DFT results

| crystal | space group | system | functional | remark | result | lab value |
|---|---|---|---|---|---|---|
| trigonal ordered ZrSnS$_{1.5}$Se$_{2.5}$ | No. 156 | Te$_{\mathrm{Se}}$ defect (site 2 of 5), 1 out of 20 | LDA | - | calculated electronic gap between occupied and empty levels 0.037 eV | - |
| tetragonal Co$_5$V$_2$Ta(100) surface | No. 139 | 5.4 Å thick | PBEsol | - | ⟨d$_{NN}$⟩ 2.368 angstrom; geometric slab thickness excluding atomic radii 3.781 angstrom; shortest interatomic distance 2.309 angstrom | - |
| tetragonal Al$_2$MoNb | No. 99 | - | r2SCAN | - | K$_0$ 156 GPa | - |
| NaO | P63/mmc | (11-20) surface, 3.7 Å film | r2SCAN+D4 | - | valence band maximum below the vacuum level 2.53 eV | - |
| tetragonal In$_3$AgSb$_2$Te$_2$ | No. 115 | - | N12 | - | isotropic shear modulus μ (Hill approximation) 17.71 GPa; E$_{Hill}$ 46.25 GPa; single-crystal elastic constant C11 68.21 GPa; single-crystal elastic constant C12 19.62 GPa; single-crystal elastic constant C13 31.81 GPa | - |
| cubic Ti2CrIr (110) | Fm-3m, No. 225 | 6.4 Å thick layer | r2SCAN+rVV10 | - | DOS near E$_F$ (about ±0.2 eV) 0.761 states/eV per atom; degree of spin polarisation around E$_F$ -19.69 %; largest atomic spin magnetic moment 3.630 μ_B | - |
| tetragonal Zn$_2$CuRu | No. 123 | neutral Vac$_{\mathrm{Zn}}$ defect, 32-atom supercell, elemental reference states | PET-MAD-S 1.6 (machine-learned potential) | - | formation enthalpy 2.37 eV | - |
| Mg14CrGa | P-6m2 | neutral Mg vacancy (next to 2 Ga and 10 Mg), 32-atom cell | LDA | doubtful | total spin magnetic moment of the cell 7.783 μ_B | - |
| Cu2GaAlSe4 | I-42m | Zn substituting for Al, 1 in 5 | PBEsol | - | substitution energy 0.68 eV | - |
| monoclinic SnCdGeO$_5$ | No. 15 | neutral Vac$_{\mathrm{Sn}}$ defect, cell size N$_{atoms}$ = 32 | HSE06 | - | calculated electronic gap between occupied and empty levels 0.050 eV; total spin magnetic moment of the cell 4 μ_B; largest atomic spin magnetic moment 0.908 μ_B | - |
| hexagonal PdZrSi(10$\bar{1}$0) surface | No. 189 | 17.1 Å thick | HSE06 | - | calculated bandgap 0.00 eV | - |
| monoclinic CoSc$_2$Si$_2$(010) surface | No. 12 | 3.9 Å thick | LDA | - | DOS near E$_F$ (about ±0.2 eV) 1.022 states/eV per atom | - |
| tetragonal AuPtCa$_2$N | No. 123 | C$_{\mathrm{N}}$ defect, 1 out of 8 | r2SCAN | - | DOS near E$_F$ (about ±0.4 eV) 0.390 states/eV per atom | - |
| orthorhombic ordered Cd$_{0.5}$Hg$_{0.5}$S | No. 26 | - | HSE06 | - | calculated lowest direct bandgap 1.266 eV | - |
| tetragonal ordered Ba$_{0.0625}$Sr$_{0.9375}$ | No. 123 | - | optB88-vdW | - | DOS near E$_F$ (about ±0.4 eV) 1.432 states/eV per atom | - |
| AsO2 | Pnma | - | r2SCAN+D4 | - | calculated lowest direct bandgap 4.558 eV | - |
| FeLiCs$_2$Cl$_6$ | - | slab cut parallel to the (110) plane, ca. 14 Å thick, outermost chlorine exchanged for fluorine | r2SCAN | - | net magnetic moment μ 0.50 Bohr magnetons per atom | - |
| PdNi2Sn4 | R-3m | (0001) surface, 8.9 Å film | PBEsol | - | surface energy 0.96 J m-2 | - |
| triclinic Sb$_2$SeTe$_2$ | No. 2 | - | rev-vdW-DF2 | - | volume 30.8 Å³/atom | Sb2SeTe2 (R-3m): volume = 30.32 Å³/atom (302 K, diffraction) |
| NaLi3C2O6 | P-3m1 | - | PBEsol | - | mean electronic dielectric constant ε$_∞$ 2.442; directionally averaged long-wavelength refractive index 1.563; linear birefringence (e-ray index minus o-ray index) -0.172 | - |
| orthorhombic Fe$_{11}$Si | No. 65 | - | PBEsol | - | longitudinal wave speed c$_L$ in a polycrystal 6.638 km/s; isotropic aggregate V$_S$ 3.641 km/s; Debye characteristic temperature from elastic data 547.0 K | - |
| tetragonal InCuNi$_2$ | No. 119 | - | TASK | - | DOS near E$_F$ (about ±0.2 eV) 0.526 states/eV per atom; mean magnitude of the group velocity on the Fermi surface 5.481 10⁵ m/s | - |
| cubic PtFeTiLi | No. 216 | - | PBEsol | - | single-crystal elastic constant C12 119.2 GPa; single-crystal elastic constant C44 67.22 GPa; largest atomic spin magnetic moment 0.892 μ_B; ν$_H$ 0.335; longitudinal wave speed c$_L$ in a polycrystal 4.697 km/s; isotropic aggregate V$_S$ 2.343 km/s | - |
| tetragonal Ca$_3$Sr$_4$ | No. 139 | - | v2-sregTM | - | DOS near E$_F$ (about ±0.2 eV) 1.555 states/eV per atom | - |